First-principles data

PET-OMAD-S+D3(BJ) (machine-learned potential) gives rhombohedral BaSeSO6 in No. 146 (remark: without LO-TO splitting) a maximum zone-center phonon frequency (no LO-TO splitting) of 1224 cm-1.
HSE06+BSE gives zinc-blende beryllium oxide ((110) plane strained biaxially by +2%) an exciton binding energy (lowest direct state) of 0.605 eV, an EX (lowest bright state) of 8.378 eV and an index of refraction n at a wavelength of 589 nm accounting for electron-hole attraction of 1.827. When unstrained BeO (bromellite (wurtzite type), P63mc) is measured, the refractive index is 1.719 (at 589 nm). When unstrained BeO (wurtzite, P63mc) is measured, the exciton binding energy is 175 meV, or 0.175 eV.
r2SCAN gives monoclinic potassium calcium lead oxide K2CaPbO4 in No. 10 (remark: without LO-TO splitting) a maximum zone-center phonon frequency (no LO-TO splitting) of 469 cm-1.
HSE06 gives γ''-NbNi3 (-1% axial strain in the [001] direction) a lowest zone-centre optic mode frequency (negative when imaginary) of 188.8 cm-1.
r2SCAN gives SrRu2S4O2 in C2 (-1% biaxial strain in the (001) plane) a longest Sr–neighbour distance in the first coordination sphere of 2.487 Å and an ε⊥ (normal to the (001) plane) of 1.242 %.
r2SCAN gives Ag7Sn in Fm-3m (remark: without LO-TO splitting) a maximum zone-center phonon frequency (no LO-TO splitting) of 162 cm-1.
SevenNet-l3i5 (machine-learned potential) gives orthorhombic yttrium silicide Y2Si in No. 63 a heat of formation of -0.56 eV/atom.
HSE06 gives orthorhombic intermetallic ScZn2 in No. 74 (constrained to the TmZn2 lattice) an electronic density of states near the Fermi level (within about 0.4 eV) of 0.513 states/eV per atom.
PBEsol gives tetragonal NbSiAs in No. 129 ((110) plane strained biaxially by -1%) an intrinsic resistivity at 300 K of 37.0 μΩ·cm. In experiments on unstrained NbSiAs (P4/nmm), the resistivity is 410 μΩ cm (300 K).
SG4 gives L12 Pd3Sn in No. 221 ((111) plane strained biaxially by +1.5%) a strain energy per atom of 6.414 meV/atom and a ⟨σ∥⟩ (tension positive) of 4.247 GPa.
MS0 predicts that tetragonal ordered Sc0.5Al0.5N in No. 115 (at 4 gigapascals) has a cell volume per atom of 12.2 Å3/atom.
r2SCAN predicts that hexagonal intermetallic AlScGa in No. 194 (constrained to the MgScGa lattice) has an electronic density of states near the Fermi level (within about 0.2 eV) of 0.621 states/eV per atom.
HSE06 gives trigonal InGa3PSb3 in No. 156 a cell volume per atom of 28.2 Å3/atom.
PBEsol predicts that Mg2Zn2SeS3 in C2 has a static dielectric constant κ of 8.0.
TPSS gives trigonal scandium indium aluminum nitride ScInAlN3 in No. 156 (-1.5% axial strain in the [1-100] direction) a strain energy per atom of 2.703 meV/atom and a σ (uniaxial, tension positive) of -5.041 GPa.
PBEsol gives monoclinic Ac4N2Se2O in No. 8 (remark: doubtful) a hole conductivity effective mass (directional harmonic mean) of 2.023 m_e.
HISS+SOC gives monoclinic BaHBrCl in No. 6 (at 2 gigapascals) a lowest zone-centre optic mode frequency (negative when imaginary) of 51.44 cm-1.
r2SCAN+D3(BJ) predicts that trigonal strontium cadmium iodide Sr2CdI6 in No. 162 (at 3 gigapascals) (remark: without LO-TO splitting) has a maximum zone-center phonon frequency (no LO-TO splitting) of 162 cm-1.
r2SCAN predicts that orthorhombic Ta3Fe3Ni3AlGa2 in No. 44 has a cell volume per atom of 13.1 Å3/atom.
HSE06 gives tetragonal intermetallic Hf3LiAl2 in No. 123 a computed bandgap of 0.00 eV.
SevenNet-l3i5+D3(BJ) (machine-learned potential) predicts that rhombohedral LiSr2O6I in No. 148 has a heat of formation of -2.02 eV/atom.
SevenNet-l3i5 (machine-learned potential) predicts that B4PAs2Sb in R3m (+0.5% biaxial strain in the (11-20) plane) has a strain energy per atom of 0.543 meV/atom and a ⟨σ∥⟩ (tension positive) of 1.205 GPa.
MACE-MPA-0 (machine-learned potential) predicts that trigonal SrPtSO6 in No. 149 has a bulk elastic modulus of 113 GPa.
r2SCAN predicts that CsKAuP in Ama2 has a lowest zone-centre optic mode frequency (negative when imaginary) of 36.33 cm-1, a one-third of the trace of the high-frequency dielectric tensor of 6.164 and an orientationally averaged refractive index in the long-wavelength limit of 2.483.
PBEsol gives tetragonal intermetallic PdPt3Ag2Ga2 in No. 107 a cell volume per atom of 15.0 Å3/atom.
HSE06 predicts that orthorhombic BeCdSSe in No. 25 (remark: doubtful: it includes the strain energy of another functional's geometry) has a heat of formation of -0.80 eV/atom.
EAM (force field) predicts that ruthenium (+2% axial strain in the [1-100] direction) (remark: without LO-TO splitting) has a maximum zone-center phonon frequency (no LO-TO splitting) of 338 cm-1.
PET-MAD-S 1.6 (machine-learned potential) gives orthorhombic lanthanum zinc aluminum germanide LaZn2AlGe in No. 44 a bulk elastic modulus of 77 GPa.
PBEsol predicts that tetragonal magnesium tin telluride Mg4SnTe5 in No. 139 has a lowest zone-centre optic mode frequency (negative when imaginary) of 34.31 cm-1.
r2SCAN gives monoclinic niobium sulfide Nb2S5 in No. 15 a heat of formation of -0.90 eV/atom.
PBEsol predicts that tetragonal NaAcPH in No. 129 has a C13 of 46.90 GPa, a C33 of 47.83 GPa, a C44 of 41.70 GPa, a Poisson's ratio (Hill) of 0.281, a polycrystalline longitudinal sound velocity of 3.920 km s⁻¹ and a vt (polycrystal) of 2.163 km s⁻¹.
HSE06 gives tetragonal Ba2Pb2As2O in No. 139 (constrained to the Ba2Ca2As2O lattice) (remark: without LO-TO splitting) a maximum zone-center phonon frequency (no LO-TO splitting) of 154 cm-1.